Formula; Symmetry; System; observed; Functional; Remark; Result
gray As; R-3m; -; volume 21.52 Å³/atom (299 K, diffraction); PW91; -; volume 23.0 Å³ per atom
ordered GaP0.25As0.75; Pc; -; -; r2SCAN+rVV10; -; hole mass (harmonic mean over directions) 0.151 m_e
wurtzite indium antimonide; -; +1% biaxial strain in the (11-20) plane; -; MACE-MPA-0 (machine-learned potential); -; "energy relative to the unstrained cell 1.547 meV/atom; mean in-plane stress, positive in tension 0.689 GPa"
CuInS2 (copper indium sulfide); P3m1; -; CuInS2 (I-42d): formation enthalpy -222 kJ/mol, or -0.574 eV per atom (give or take 0.034, from 902 to 1,110 K, by Knudsen-cell mass spectrometry); GGA-PBEsol; -; energy of formation -0.44 eV per atom
Na2CoSi2O6; Fdd2; -; -; r²SCAN; -; net moment 0.27 μB per atom
TiPtSi; Pnma; +0.8% biaxial strain in the (001) plane; -; r²SCAN; -; volume 14.9 Å³ per atom
cubic ScPb2TaO6; Fm-3m; -; -; RPBE; -; mean electron mass 0.29 electron masses
hexagonal perovskite rubidium nickel chloride; -; -2% biaxial strain in the (0001) plane; -; PET-OMat-S (machine-learned potential); -; lowest optical phonon at the zone centre (negative if imaginary) 30.64 cm⁻¹
SnSb2Se2Te2; R-3m; +1.6% biaxial strain in the (0001) plane; -; LDA; doubtful; energy relative to the unstrained cell 3.046 meV/atom
LiCoF4; P21/c; +2% uniaxial strain along [100], other dimensions held; -; GGA-PBE; not the ground state; "mean distance to the nearest neighbour 1.933 Å; shortest distance from Li to its first shell of neighbours 2.040 Å; longest distance from Li to its first shell of neighbours 2.118 Å"
ordered W0.5Mo0.5; Cmmm; +4.5% biaxial strain in the (010) plane; -; LDA; -; "longest distance from Mo to its first shell of neighbours 2.835 Å; strain normal to the (010) plane -3.813 %"
Cd2Zn2Se3Te; Pmm2; +1.2% shear strain between [001] and [010]; -; revPBE; -; calculated band gap 0.50 eV
Ta2O5 (tantalum pentoxide); I4/mmm; at 7.5 GPa; Ta2O5 (Pmmm) at ambient pressure: volume 12.73 Å³/atom (diffraction); optB88-vdW; -; volume 18.2 Å³ per atom
TiO2; P3121; +0.5% uniaxial strain along [0001]; TiO2 (TiO2(B)): band gap 3.0 eV (n-type); GFN1-xTB (tight binding); -; calculated band gap 3.13 eV
MnGeO3; R3c; at 5 GPa; MnGeO3 (Pbca) at ambient pressure: volume 12.07 Å³/atom (diffraction); PET-OMat-S (machine-learned potential); not the ground state; volume 10.1 Å³ per atom
Mg14SnSb; Amm2; -; -; AM05; -; density of states within about 0.4 eV of the Fermi level 0.406 states/eV per atom